With OFR2, we obtain for NbMo8 (I4/mmm) a volume of 16 Å3/atom.

Calculations on NbAgCu₄ (No. 216) with PET-OMat-S (machine-learned potential) yield a volume of 14 Å3/atom.

With DFT (r2SCAN), we obtain for rocksalt indium nitride (No. 225) a volume of 13 Å3/atom. Experimentally, InN (P63mc) has a volume of 15.39 Å³/atom (diffraction).

Calculations on Cd₃Zn₃S₂Te₄ (No. 6) with DFT (r2SCAN) yield a volume of 28 Å3/atom.

Calculations on RuIrCo (No. 156) (at 12 GPa) with DFT (LDA) yield a volume of 12 Å3/atom.

Calculations on TaAlW₂Mo₂ (No. 139) with hybrid DFT (HSE06) yield a volume of 16 Å3/atom.

With DFT (r2SCAN), we obtain for MgCu₂ZnO₄ (No. 25) (Pmm2 order with 100% unlike pairs) a volume of 11 Å3/atom.

With DFT (r2SCAN), we obtain for TaNb₁₁ (No. 71) a volume of 18 Å3/atom.

With DFT (r2SCAN), we obtain for Hf₆SnBi₂ (No. 190) a volume of 23 Å3/atom.

Calculations on cubic RbCdF3 (Pm-3m) with r2SCAN+rVV10 yield a volume of 17 Å3/atom.

With PET-OMat-S (machine-learned potential), we obtain for Co₄Ag₃ (No. 166) (+0.75% uniaxial strain along [11-20]) a volume of 14 Å3/atom.

With SG4, we obtain for HfPtAu₇ (No. 44) a volume of 17 Å3/atom.